Calculated properties

lithium antimonate (R-3c, rhombohedral) was studied in PET-OMAD-S (machine-learned potential), where its V/N equals 10.5 Å³/atom. In experiments on LiSbO3 (Pnna), the volume is 10.78 Å³/atom (diffraction).
a (001)-oriented Pb8Te surface (I4/mmm, tetragonal) (10.0 Å film) was studied in HSE06 hybrid DFT, where its computed energy gap equals 0.00 eV.
Within HSE06 hybrid DFT, a (010)-oriented Ba2HfOS3 surface (Immm, orthorhombic) (10.0 Å film) is found to have a computed smallest direct gap of 2.751 eV.
Within DFT (PBEsol), a (110)-oriented Ti4RhAg surface (P4/mmm, tetragonal) (8.5 Å film) is found to have a surface energy of 2.18 J m-2.
The (100) surface of HfTiNiSi2 (I-4m2) (3.8 Å film) was studied in r²SCAN+rVV10, where its E_vac − E_VBM equals 3.46 eV.
RuFeP4 (P2/m, monoclinic) was studied in r²SCAN+rVV10, where its conduction-band effective mass equals 1.10 m0.
a (10-10)-oriented Sc3NiAu2 surface (P-3m1, trigonal) (12.1 Å film) was studied in HSEsol (remark: doubtful: it includes the strain energy of another functional's geometry), where its surface energy equals 1.49 J m-2.
Within LDA (VWN), a (101)-oriented TiZn surface (P4/mmm, tetragonal) (4.5 Å film) is found to have a DOS within ~0.2 eV of E_F of 1.605 states/eV per atom.
Within r2SCAN meta-GGA, zirconium at the scandium position (next to 1 Co and 7 Ir) in Sc3Ir2Co (P-3m1, trigonal) (5.56% Zr) (remark: doubtful: the average over energy may be far from the value at the Fermi level itself, and can even change the other way) is found to have an electron spin polarization in an energy window around E_F of 23.25 %.
Within r2SCAN meta-GGA, the (101) surface of Hf3Zn2 (P4/mmm) (9.5 Å film) is found to have a surface energy of 2.04 J m-2.
Within r²SCAN+D3(BJ)-ATM+SOC, Cu3In2 (P-3m1, trigonal) is found to have a DOS within ~0.4 eV of E_F of 0.221 states/eV per atom.
Within DFT (PBEsol), the (10-10) surface of TiFeP (P-62m) (20.4 Å film) is found to have a DOS within ~0.2 eV of E_F of 0.786 states/eV per atom, an electron spin polarization in an energy window around E_F of -4.06 % and a highest spin moment of any atom of 2.019 μ_B.
Within HSE06 hybrid DFT, a (11-20)-oriented SrAl2Ge2O8 surface (P-3, trigonal) (8.0 Å film) is found to have a ⟨d_NN⟩ of 1.750 Å, a vertical distance between the film's topmost and bottommost nuclei of 7.346 Å and a closest atom–atom distance of 1.664 Å.
Antimony at the manganese position in MnAl12 (Im-3, cubic) (1 in 4) was studied in r²SCAN+rVV10, where its DOS within ~0.4 eV of E_F equals 0.372 states/eV per atom.
Within r2SCAN meta-GGA, Ag8Sn (I4/mmm, tetragonal) (remark: doubtful) is found to have a DOS within ~0.4 eV of E_F of 0.249 states/eV per atom.
Within DFT (PBEsol), selenium at the phosphorus position (site 2 of 4) in ordered GaP0.5As0.5 (Pm, monoclinic) (25% Se) is found to have a computed maximum bandgap in the neighbourhood of the Fermi energy of 0.385 eV and a computed energy gap between occupied and unoccupied states of 0.000 eV. Experimentally, undoped GaP0.5As0.5 (alloy, F-43m) has a band gap of 2.0 eV (300 K).
Cadmium at the scandium position in strontium scandate (Fd-3m, cubic) (1 in 8) was studied in optB88-vdW, where its M_tot per cell equals 1 μ_B and its highest spin moment of any atom equals 0.159 μ_B.
Within r2SCAN meta-GGA, a neutral rhodium monovacancy (site 3 of 3) in SrLa2Rh9 (R-3m, rhombohedral) (36-atom cell, from the pure elements) is found to have a formation energy of 1.65 eV.
a (010)-oriented ordered In0.4Ga0.2Al0.4As surface (Imm2, orthorhombic) (8.3 Å film) was studied in HSE06 hybrid DFT, where its ⟨d_NN⟩ equals 2.484 Å, its vertical distance between the film's topmost and bottommost nuclei equals 6.880 Å and its closest atom–atom distance equals 2.422 Å.
A neutral indium monovacancy in MgSc2In (Pmmm, orthorhombic) (32-atom cell, from the pure elements) was studied in TM (remark: doubtful: it includes the strain energy of another functional's geometry), where its formation energy equals 2.76 eV.
A thin film exposing the (10-10) face of Mo2Zn (about 12 Å thick ({211} on the underlying cubic axes), with Al for the outermost Mo) was studied in HSE06 hybrid DFT, where its computed energy gap equals 0.00 eV.
Within r²SCAN+D3(BJ), a (11-20)-oriented TiTaW surface (P3m1, trigonal) (11.3 Å film) is found to have a surface energy of 3.08 J m-2.
Within DFT (PBEsol), InZnVF6 (P312) is found to have a highest spin moment of any atom of 1.631 μ_B.
a (110)-oriented Sc2ZrCo3 surface (P4/mmm, tetragonal) (8.8 Å film) was studied in DFT (PBEsol), where its E_vac − E_F equals 3.97 eV.
Mg substituting for Na in KNa2Cu3P2 (R-3m) (1 in 8) was studied in HSE06 hybrid DFT, where its computed maximum bandgap in the neighbourhood of the Fermi energy equals 0.753 eV and its computed energy gap between occupied and unoccupied states equals 0.000 eV.
A neutral iron monovacancy in TiFeSi (P-62m, hexagonal) (27-atom cell, from the pure elements) was studied in DFT (PBEsol), where its formation energy equals 1.72 eV.
HgTeCl (P-1, triclinic) was studied in PET-OMAD-S+D3(BJ) (machine-learned potential), where its VRH shear modulus G equals 9.59 GPa, its Hill Young's modulus E_H equals 26.13 GPa and its ν_H equals 0.362.
a (010)-oriented CsThS2F surface (P2_1/m, monoclinic) (4.2 Å film) was studied in v2-sregTM, where its EA equals 2.16 eV.
Phosphorus at the silicon position (site 2 of 3) in VSiC2 (P3m1, trigonal) (1 in 12) was studied in r2SCAN meta-GGA, where its lattice parameter a equals 3.099 Å, its unit-cell edge length c equals 15.68 Å, its average distance from the dopant site to its 4 nearest neighbors equals 1.833 Å and its atomic volume change ΔΩ/Ω_0 equals -0.330 %.
A neutral platinum monovacancy (site 3 of 4) in Pt4Cu2Al9 (P3m1, trigonal) (45-atom cell, from the pure elements) was studied in HSE06 hybrid DFT (remark: doubtful: it includes the strain energy of another functional's geometry), where its formation energy equals 3.52 eV.
Within DFT (PBEsol), silicon at the tungsten position in alpha-tungsten trioxide (P4/nmm, tetragonal) (1 in 8) is found to have a M_tot per cell of 1.989 μ_B and a highest spin moment of any atom of 0.685 μ_B.
Within HSE12, a neutral nickel monovacancy (site 2 of 3) in Ni5Ga6 (C2/m, monoclinic) (33-atom cell) is found to have a DOS within ~0.4 eV of E_F of 0.268 states/eV per atom.